Simulation summary

We ran DFT (LDA) on a neutral germanium-site vacancy in trigonal SnGeO4 in P-3m1 (24 atoms per supercell, pure elements as reference) (remark: doubtful: it includes the strain energy of another functional's geometry) and found that its formation energy is 9.98 eV.
When the (001) surface of rock-salt RbH in Fm-3m (11.9 Å film) is calculated with DFT (LDA), the electron affinity is 0.61 eV.
We ran revTPSS on half-Heusler LiZnN and found that its theoretical widest gap near the Fermi level is 0.385 eV and its theoretical gap between filled and empty levels is 0.385 eV. As measured, it has a band gap of 1.91 eV (at an unstated temperature).
We ran DFT-PBE on Nb2Cr2CN in P4mm and found that its density of states within about 0.2 eV of the Fermi level is 0.410 states/eV per atom.
We ran MACE-MPA-0 (machine-learned potential) on the (11-20) surface of CdHgZnTe3 in P3m1 (4.5 Å film) and found that its surface energy is 0.11 J/m².
When C40 HfSn2 is calculated with DFT-PBEsol, the density of states within about 0.2 eV of the Fermi level is 0.409 states/eV per atom.
We ran DFT-PBEsol on BPS3O in P1 and found that its static dielectric constant is 7.9.
When O substituting for C in rock-salt TaC in Fm-3m (1 in 16) is calculated with optB88-vdW, the density of states within about 0.4 eV of the Fermi level is 0.307 states/eV per atom.